Computed values

| crystal | symmetry | system | method | remark | result | experimental value |
|---|---|---|---|---|---|---|
| Rb₂Sn₃Te₅ | C2/m | - | DFT (PBEsol) | - | Hill-averaged shear modulus G_H 7.83 GPa; VRH Young's modulus 20.35 GPa; polycrystalline Poisson's ratio ν (Hill average) 0.300; longitudinal sound speed in the polycrystalline material 2.311 km s⁻¹; isotropic aggregate V_S 1.236 km s⁻¹; θ_D^el 122.5 K | - |
| MgInGaTe₄ | I4̄ | - | DFT (PBEsol) | - | m_h* (harmonic average over directions) 0.239 m0 | - |
| CsNaOsO₄ | I4̄ | - | hybrid DFT (HSE06) | - | calculated direct band gap 2.466 eV | - |
| perfluoronaphthalene (C₁₀F₈) | - | at 1.5 GPa | rVV10 | doubtful | m_h* (harmonic average over directions) 4.488 m0 | - |
| NbCoSe₂ | P4̄m2 | +1.2% biaxial strain in the (001) plane | rVV10 | - | mean density of states in a window of roughly ±0.2 eV centred on E_F 0.771 states/eV per atom; average v_F 1.648 10⁵ m/s; spin polarisation in the vicinity of the Fermi level 0.12 %; largest local magnetic moment (spin contribution) 0.732 Bohr magnetons; volumetric magnetocrystalline anisotropy K_mc (positive for easy axis, negative for easy plane) -0.321 MJ/m³; local orbital moment on the most magnetic species 0.029 Bohr magnetons | - |
| Sc₂NiB₄ | Ibam | on the lattice of Sc2NiC4 | DFT (r2SCAN) | - | calculated electronic band gap 0.00 eV | - |
| Nb3Mo2Ru | Cmmm | +1.5% biaxial strain in the (001) plane | hybrid DFT (HSE06) | - | mean density of states in a window of roughly ±0.4 eV centred on E_F 0.444 states/eV per atom | - |
| Cu6PbWSe8 | F-43m | - | DFT (r2SCAN) | - | a-axis length 11.37 Å; density 6.339 g/cc; nearest-neighbor distance averaged over all atoms 2.427 Å | - |
| Ag₄InGa₅ | Cm | - | DFT (PBEsol) | - | formation energy per atom 0.04 eV atom⁻¹ | - |
| In₂Al₂PAs₃ | Cmm2 | - | HSE03 | - | calculated electronic band gap 1.54 eV | - |
| B₂Br₃I₃ | Pm | at 2 GPa | HSE06+D3 | - | calculated direct band gap 3.869 eV | - |
| SnC2Si13 | P-42m | - | GFN1-xTB (tight binding) | - | bulk modulus B_0 103 GPa | - |
| In₂TiN₃ | Cmmm | - | r2SCAN-L | - | V/N 11.9 Å³/atom | - |
| Ce₂GaAl₄Si | Amm2 | - | DFT (PBEsol) | without LO-TO splitting | ω_max(Γ) 315 1/cm | - |
| Mg2PtPd3 | Cmmm | +0.75% biaxial strain in the (001) plane | PET-OMat-S (machine-learned potential) | - | V/N 15.9 Å³/atom | - |
| Sc2FeAl4Ge2 | I4/mmm | - | DFT (PBEsol) | - | minimum optical phonon frequency ω_min at the Γ point (imaginary modes negative) 92.04 1/cm | - |
| InGaS₃ | P6₁ | -4.5% uniaxial strain along [0001] | PBEsol+D3(BJ) | - | calculated direct band gap 2.146 eV | unstrained InGaS3 (P61): band gap 2.73 eV (imaging spectroscopic ellipsometry) |
| Sc₃PS₂ | C2/c | - | DFT (r2SCAN) | - | formation energy per atom -2.03 eV atom⁻¹ | - |
| InVF₆ | Fm3̄m | on the lattice of LuVF6 | DFT (PBEsol) | - | spin polarisation in the vicinity of the Fermi level 100 %; largest local magnetic moment (spin contribution) 1.823 Bohr magnetons | - |
| V2Pd3 | I4/mmm | - | PET-MAD-S 1.6 (machine-learned potential) | - | V/N 14.2 Å³/atom | - |
| Ba₆AlBiSb | P6̄ | - | SevenNet-0 (machine-learned potential) | doubtful: it relaxed to a cell whose proportions differ from the given one's by over 8% | Hill-averaged shear modulus G_H 7.75 GPa; VRH Young's modulus 20.76 GPa; C11 32.34 GPa; C12 18.93 GPa; C13 16.23 GPa; C33 27.71 GPa | - |
| Na₂LiNiH₆ | Fm3̄m | at 9 GPa | DFT (r2SCAN) | - | a-axis length 6.683 Å; density 2.618 g/cc; nearest-neighbor distance averaged over all atoms 1.732 Å; shortest center-to-vertex distance in the Na coordination polyhedron 2.366 Å; d_max from Na to its first coordination shell 2.366 Å; relative volume change -13.98 % | - |
| Mg2Pd2TeSeO12 | C2 | - | r2SCAN+rVV10 | - | m_h* (harmonic average over directions) 2.486 m0 | - |
| NiFe | Pm3̄m | - | DFT (LDA) | - | formation energy per atom 0.13 eV atom⁻¹ | - |
| Y3ScGeBiSe2 | Pm | on the lattice of Y3ScGeBiTe2 | DFT (r2SCAN) | - | mean density of states in a window of roughly ±0.2 eV centred on E_F 0.330 states/eV per atom | - |
| W₂IrPtNi₂ | P4mm | - | RPA@PBEsol | doubtful: it includes the strain energy of another functional's geometry | formation energy per atom -0.02 eV atom⁻¹ | - |
| TaNi6As | P4/mmm | - | r2SCAN-L | - | mean density of states in a window of roughly ±0.2 eV centred on E_F 0.748 states/eV per atom | - |
| Ag₇Au | C2/m | - | r2SCAN+rVV10 | - | formation energy per atom -0.03 eV atom⁻¹ | - |
| β-Al₂TiO₅ | Cmcm | +2% uniaxial strain along [001] | vdW-DF2 | - | CBM effective mass 2.38 m0 | - |
| TaPt₂Ni | Pmmn | - | hybrid DFT (HSE06) | without LO-TO splitting | ω_max(Γ) 211 1/cm | - |
| Mg2GdPt9 | R-3m | - | OFR2 | - | magnetization M 0.58 μ_B/atom | - |
| TlGaSSe | P3m1 | +1.5% uniaxial strain along [1-100] | HSE06+D3 | - | calculated electronic band gap 0.83 eV | - |